DFT results

rev-vdW-DF2 gives Sb3SiSe6 in R3 an average volume per atom of 28.6 Å³/atom.

In the lab, CaGeO3 (Pnma) shows a volume of 10.32 Å³/atom (diffraction). HSE06 predicts that CaGeO3 perovskite in Pnma, no. 62 has an average volume per atom of 10.3 Å³/atom.

r2SCAN predicts that AgZn2InS4 in I-42m has an average volume per atom of 21.9 Å³/atom.

r2SCAN+rVV10 gives Ta2W in I4/mmm an average volume per atom of 17.1 Å³/atom.

r2SCAN gives PrAl3(BO3)4 in R32 an average volume per atom of 9.3 Å³/atom.

When SrSe (Fm-3m) is measured, the volume is 30.23 Å³/atom (diffraction). r2SCAN+rVV10 gives NaCl-type SrSe an average volume per atom of 30.4 Å³/atom.

HSE06 predicts that ScNb3O9 in P21/m has an average volume per atom of 13.0 Å³/atom.

In experiments on CaMn2O4 (Pbcm), the volume is 10.84 Å³/atom (280 K, diffraction). r2SCAN predicts that CaMn2O4 marokite has an average volume per atom of 10.8 Å³/atom.